Q: What does PBE+D3 give for Ag6InBi [Pmm2] (remark: doubtful: it includes the strain energy of another functional's geometry)?
A: The enthalpy of formation is 0.00 eV per atom.

Task: estimate the HSE result for GdAlO3 [R-3c].
Answer: magnetization M 1.40 μ_B/atom

Task: estimate the r²SCAN+D3(BJ) result for Mo4Se3S5 [Cm] (-3.6% biaxial strain in the (100) plane).
Answer: calculated direct gap Eg,dir 1.294 eV

Task: estimate the optB88-vdW result for ZrRuN2 [R-3m] (-1.5% uniaxial strain parallel to [11-20]).
Answer: volume 10.7 Å³/atom

Q: What does PET-OMAD-S (machine-learned potential) give for ordered Cd0.25Mg0.75S0.5Se0.5 [P3m1]?
A: The B0 is 51 GPa.

Task: estimate the GGA-PBE result for antifluorite Na2S (-1.6% (001) biaxial strain).
Answer: volume 23.0 Å³/atom
Experiment gives unstrained Na2S (Fm-3m) a volume of 23.39 Å³/atom (diffraction).

Q: What does GGA-PBEsol give for kesterite-type Cu2ZnSnS4 (+1% uniaxial strain parallel to [001])?
A: The mean transverse normal strain is -0.391 %.

Q: What does r²SCAN give for WVMo2O8 [Pmmm] (remark: doubtful)?
A: The maximum atom-resolved spin moment is 1.497 μB.

Task: estimate the GGA-PBEsol result for wurtzite ZnTe (+1.5% (0001) biaxial strain).
Answer: a-axis length 4.345 angstrom, unit-cell parameter c 6.989 angstrom, mass density 5.609 g/cm3, average nearest-neighbor distance 2.638 angstrom, shortest Te–neighbor distance in the first coordination shell 2.638 angstrom and maximum first-shell Te–neighbour separation r_max 2.651 angstrom
Experimentally, unstrained ZnTe (P63mc) has a = 4.27, c = 6.99 Å (diffraction). Experimentally, unstrained ZnTe (zincblende, F-43m) has a density of 5.636 g/cm³.

Q: What does GGA-PBE give for CoBC [P-6m2] (under an applied pressure of 6 GPa)?
A: The magnetization M is 0.54 μ_B/atom.

Q: What does PBE+D3(BJ) give for 4H-SiC [P63mc]?
A: The calculated direct gap Eg,dir is 3.352 eV.
In the lab, SiC (3C, F-43m) shows a smallest direct gap of 6.0 eV (298 K).

Q: What does GGA-PBE give for CoIr2Si6 [P-3m1] (-2% uniaxial strain along [1-100])?
A: The volume is 14.7 Å³/atom.